Simulation summary

Q: What does HSE06 give for HfTiO4 (P-1)?
A: The enthalpy of formation is -3.40 eV per atom.
As measured, HfTiO4 (orthorhombic alpha-PbO2 type, disordered, Pbcn) has a formation enthalpy of -2034 kJ/mol (powder, 298 K, oxide-melt solution calorimetry with tabulated oxide enthalpies).

Q: What does r2SCAN give for the (103) facet of Cd14TiTe16 (No. 111)?
A: The surface energy per unit area is 0.31 J/m².

Task: estimate the PBEsol result for the (11-23) facet of ThRuInH2 (No. 194).
Answer: surface energy per unit area 1.13 J/m²

Task: estimate the r2SCAN result for LiMnPd14S16 (No. 1).
Answer: maximum on-site magnetic moment 3.70 μ_B, magnetisation μ_0M 0.00 T and magnetic energy difference ΔE = E_other − E_FM (lowest-energy other order) -1 meV per magnetic atom

Task: estimate the G₀W₀@r2SCAN result for Ra2LaSbO6 (Fm-3m).
Answer: calculated G₀W₀ quasiparticle band gap 5.99 eV

Q: What does r2SCAN+U+rVV10 give for CoCrCl6 (R3)?
A: The enthalpy of formation is -1.06 eV per atom.

Task: estimate the r2SCAN result for Ca5Ga6O14 (No. 9).
Answer: calculated energy band gap 2.76 eV

Q: What does HSE06 give for TlCa6La5Ga18O6S36 (No. 1)?
A: The calculated energy band gap is 1.42 eV.

Q: What does r2SCAN+rVV10 give for CaPt2As (No. 62)?
A: The magnetic moment per atom is 0.00 μB per atom.

Task: estimate the r2SCAN+rVV10 result for the (0001) facet of KBa4Sr3Bi3Te3 (No. 146) (remark: may be polar).
Answer: surface energy per unit area 0.65 J/m²

Q: What does r2SCAN+rVV10 give for the (010) surface of Hg5Cd12GeSe6S12 (Cm)?
A: The surface energy per unit area is 0.42 J/m².

Task: estimate the r2SCAN result for V9Mn8Fe2 (R-3m).
Answer: G-modulus 94 GPa and Young modulus 217 GPa

Q: What does r2SCAN give for a neutral oxygen-site vacancy (V_O) in Tl2ZrTeO6 (No. 146) (O-rich regime)?
A: The formation energy E_f is 2.98 eV.

Q: What does r2SCAN+U give for CuMg6Ni11O18 (P1)?
A: The maximum on-site magnetic moment is 1.67 μ_B and the magnetisation μ_0M is 0.04 T.

Q: What does r2SCAN+rVV10 give for a copper interstitial (Cu_i) in CdIn2Zr2S8 (No. 44)?
A: The V(host + one Cu atom) − V(host) is -1.1 Å3 and the change in total magnetic moment of the cell on adding one Cu atom is 0.00 μ_B.

Task: estimate the HSEsol result for Cu2BeSiTeSe3 (No. 7).
Answer: calculated energy band gap 2.18 eV

Task: estimate the r2SCAN result for Li2SrOsSi (No. 129).
Answer: enthalpy of formation -0.25 eV per atom

Task: estimate the r2SCAN result for Gd2IrO6 (P2/c).
Answer: enthalpy of formation -2.42 eV per atom

Q: What does r2SCAN+rVV10 give for KPaO3 (No. 221)?
A: The crystallographic density D_x is 6.44 g/cm³, the ΔE vs. competing phases is -62 meV/atom and the cohesive energy of the solid is 6.66 eV per atom.

Task: estimate the HSE06 result for Cs6PtGa4S10 (No. 2).
Answer: calculated energy band gap 3.36 eV

Q: What does r2SCAN give for BaSr2(O2)3 (No. 2)?
A: The E_ST(h⁺) is 1.16 eV and the STH level depth is 2.55 eV.

Q: What does r2SCAN+U give for Zn2Fe7O12 (I41/amd)?
A: The incompressibility is 182 GPa.

Task: estimate the r2SCAN result for NaHf2TaAl10Si (P4/nmm).
Answer: crystallographic density D_x 5.55 g/cm³, ΔE vs. competing phases 14 meV/atom, cohesive energy of the solid 4.50 eV per atom and density of states at the Fermi energy 0.18 per eV per atom

Q: What does r2SCAN give for orthorhombic silicon(IV) sulfide?
A: The V/N is 26.6 Å^3/atom.
As measured, it has a volume of 24.65 Å³/atom (diffraction).

Q: What does RPBE give for the (100) facet of Hg2SnGeAs4 (No. 82) (remark: relaxed again to a volume 10% larger than its try's)?
A: The H adsorption energy (RPBE) is 0.20 eV.

Q: What does r2SCAN give for PbTiTeO6 (No. 149)?
A: The calculated energy band gap is 1.85 eV.

Task: estimate the r2SCAN+rVV10 result for a neutral Te vacancy in In2SbTe (P4/mmm) (Te-rich).
Answer: formation energy E_f 1.83 eV

Task: estimate the r2SCAN+rVV10 result for K4PbI6 (No. 167).
Answer: enthalpy of formation -1.42 eV per atom

Task: estimate the r2SCAN result for the (113) facet of Ta2Ru4SnGe (No. 123).
Answer: surface energy per unit area 1.88 J/m²

Task: estimate the r2SCAN+rVV10 result for InGaSe3 (P31c).
Answer: enthalpy of formation -0.66 eV per atom

Task: estimate the r2SCAN+rVV10 result for BiAs3O6 (No. 2).
Answer: V/N 15.3 Å^3/atom

Q: What does r2SCAN+rVV10 give for PbIn2O4 (No. 62)?
A: The enthalpy of formation is -1.69 eV per atom.